RbAlGeBr6 [P312, No. 149] by PBEsol -> formation energy per atom -1.2 eV per atom
MgSc2Ta [Cmmm, No. 65] by r2SCAN -> formation energy per atom 0.0 eV per atom
Ir2ZnGe [P4/mmm, No. 123] by LDA -> formation energy per atom -0.2 eV per atom
In2Ga3AlSb6 [Pmm2, No. 25] by optB88-vdW (remark: doubtful: it includes the strain energy of another functional's geometry) -> formation energy per atom -0.1 eV per atom
PtAl [P3m1, No. 156] by rSCAN -> formation energy per atom -0.6 eV per atom; vs experiment: PtAl (P213): formation enthalpy -199.9 kJ/mol (quoted from the de Boer and Pretorius compilations)
ordered Hf0.5Ti0.5S2 [C2/c, No. 15] by rVV10 -> formation energy per atom -1.6 eV per atom
HfAlC2 [P4/mmm, No. 123] by PET-MAD-S 1.6 (machine-learned potential) -> formation energy per atom -0.3 eV per atom
BaNi2Ga2 [I4/mmm, No. 139] by LDA (remark: doubtful: it includes the strain energy of another functional's geometry) -> formation energy per atom -0.2 eV per atom